We ran DFT (PBEsol) on Cs₃F₂Cl (P3̄m1) (remark: without LO-TO splitting) and found that its highest phonon wavenumber at q = 0 (without LO–TO splitting) is 202 cm-1.
When Y₆Ge₃Se₂S (C2/m) is calculated with r2SCAN meta-GGA, the volume is 24.6 Å³/atom.
We ran DFT (PBEsol) on Hf₂ZrVN₄ (P6̄m2) and found that its density of states within about 0.2 eV of the Fermi energy is 0.539 states/eV per atom, its arithmetic mean of the Voigt and Reuss shear moduli is 139.7 GPa, its polycrystalline Young's modulus (Hill) is 358.9 GPa, its second-order elastic constant C11 is 492.8 GPa, its second-order elastic constant C12 is 153.8 GPa and its second-order elastic constant C13 is 167.3 GPa.
When MgZn₅CdS₇ (Cm) is calculated with MACE-MPA-0 (machine-learned potential), the arithmetic mean of the Voigt and Reuss shear moduli is 26.22 GPa, the polycrystalline Young's modulus (Hill) is 69.31 GPa, the νH is 0.322, the longitudinal sound speed in the polycrystalline material is 5.113 km s⁻¹, the speed of sound (shear waves, polycrystal) is 2.621 km s⁻¹ and the ΘD (elastic) is 314.9 K.
When La₃RuZn₂ (P4/mmm) (under biaxial strain of -2.4% in the (001) plane) is calculated with MACE-MPA-0 (machine-learned potential), the lowest zone-centre optic mode frequency (negative when imaginary) is 31.78 cm-1.
When barium pyrophosphate (C2/m) is calculated with BEEF-vdW, the volume is 17.2 Å³/atom. Experiment gives Ba2P2O7 (Pnma) a volume of 16.33 Å³/atom (298 K, diffraction).
When TlSe-type In₀.₅Ga₀.₅Te (under biaxial strain of +1% in the (110) plane) is calculated with r2SCAN meta-GGA, the volume is 31.3 Å³/atom.
We ran vdW-DF-C09 on ordered In₀.₅Ga₀.₅Se (R3̄m) and found that its ΔHf is -0.47 eV atom⁻¹.
We ran r2SCAN+SOC on half-Heusler MgCuSn and found that its ΔHf is -0.19 eV atom⁻¹.
We ran MACE-MPA-0 (machine-learned potential) on Ba2ZrTiN4 (P4mm) and found that its volume is 17.6 Å³/atom.
We ran r2SCAN meta-GGA on B₃P₂Sb (P3m1) (remark: without LO-TO splitting) and found that its highest phonon wavenumber at q = 0 (without LO–TO splitting) is 801 cm-1.
When Na₂LiN₉ (C2/m) is calculated with r2SCAN meta-GGA, the static dielectric constant is 7.5.
When Ca₂OTe (P4/nmm) is calculated with DFT (PBEsol), the volume is 22.2 Å³/atom.
When Sr₂CN₂F₂ (P3̄m1) is calculated with r2SCAN meta-GGA, the volume is 16.8 Å³/atom.
When La₂PdGa (P4/mmm) is calculated with DFT (PBEsol), the bulk modulus K is 67 GPa.
When ordered ZrTe₀.₇₅S₀.₂₅ (Pm) is calculated with MACE-MPA-0 (machine-learned potential), the ΘD (elastic) is 290.6 K.
When LiNbO3-type magnesium titanate (R3c) (+2% axial strain along [112̄0] at fixed cross-section) is calculated with r2SCAN meta-GGA (remark: without LO-TO splitting), the highest phonon wavenumber at q = 0 (without LO–TO splitting) is 783 cm-1. In the lab, unstrained MgTiO3 (R-3) shows a highest zone-centre phonon of 714 cm⁻¹ (powder, 293 K, Raman spectroscopy).
We ran DFT (PBEsol) on La4Cu2O (I4/mmm) and found that its unit-cell parameter a is 4.915 Å, its unit-cell edge length c is 14.21 Å, its theoretical density is 6.761 g/cm3 and its mean nearest-neighbour distance is 2.596 Å.
When ordered Ca₀.₅Sr₀.₅SbAs (Pm) is calculated with MACE-MPA-0 (machine-learned potential), the arithmetic mean of the Voigt and Reuss shear moduli is 19.14 GPa, the polycrystalline Young's modulus (Hill) is 48.74 GPa, the νH is 0.274, the longitudinal sound speed in the polycrystalline material is 3.436 km s⁻¹, the speed of sound (shear waves, polycrystal) is 1.918 km s⁻¹ and the ΘD (elastic) is 210.1 K.
We ran DFT-LDA on Ba2SeH2 (P-3m1) (on the lattice of Sr2SeH2) and found that its computed lowest direct bandgap is 1.308 eV.
When AgSb₃S₆ (C2/m) is calculated with PET-OMAD-S (machine-learned potential), the arithmetic mean of the Voigt and Reuss shear moduli is 13.70 GPa, the polycrystalline Young's modulus (Hill) is 36.15 GPa, the νH is 0.319, the longitudinal sound speed in the polycrystalline material is 3.229 km s⁻¹, the speed of sound (shear waves, polycrystal) is 1.664 km s⁻¹ and the ΘD (elastic) is 197.0 K.
When Y₂AlN₃ (Immm) is calculated with rev-vdW-DF2, the computed electronic band gap is 0.67 eV.
We ran DFT (PBEsol) on Ca₃Sn₂PbS₆ (C2/m) and found that its arithmetic mean of the Voigt and Reuss shear moduli is 33.47 GPa, its polycrystalline Young's modulus (Hill) is 84.89 GPa, its νH is 0.268, its longitudinal sound speed in the polycrystalline material is 4.866 km s⁻¹, its speed of sound (shear waves, polycrystal) is 2.739 km s⁻¹ and its ΘD (elastic) is 316.8 K.
We ran HSE06 hybrid DFT on hexagonal perovskite Ba₅Ta₄O₁₅ (+1.6% uniaxial deformation along [11̄00]) and found that its lowest zone-centre optic mode frequency (negative when imaginary) is 53.12 cm-1.